Simulation summary

Formula & Symmetry & experiment & Theory & Result \\
\hline
ScCuS$_{2}$ & P3m1 & volume 18.40 Å³/atom (diffraction) & r2SCANh & volume 18.2 Å³ per atom \\
ZnSrBaTeO$_{6}$ & R$\bar{3}$ & - & r2SCAN+rVV10 & bulk modulus 124 GPa \\
CuGa$_{2}$O$_{6}$P & C2/m & - & HSE06 hybrid DFT & magnetic moment 0.00 μB per atom \\
Mo$_{5}$Bi$_{2}$O$_{18}$(001) & C2 & - & HSE06, as a correction to r2SCAN+rVV10 & ionisation energy by HSE06 9.82 eV; electron affinity by HSE06 6.46 eV \\
CoFe$_{3}$As$_{8}$ & P2/m & - & r2SCAN meta-GGA & largest atomic moment 0.94 μB; magnetisation 0.00 T; size of the spin polarisation at Fermi level 0.00 %; lead of parallel spins over the best other order -22 meV per magnetic atom \\
Cd$_{2}$Cu$_{3}$Ge & P4$_{1}$32 & - & revTPSS & formation energy -0.04 eV per atom \\
tungstia (WO$_{3}$) & Pnma & WO3 (P21/c): smallest direct gap 3.5 eV (direct optical gap, photoelectrochemical), band gap 2.76 eV, density 7.16 g/cm³ & HSE06+D3 & calculated least direct gap 3.66 eV; calculated band gap with spin-orbit coupling 2.69 eV; density 7.70 g/cm³; energy above competing phases 92 meV/atom \\
BiAs$_{3}$O$_{6}$ & P2$_{1}$ & - & HSE06 hybrid DFT & magnetic moment 0.00 μB per atom \\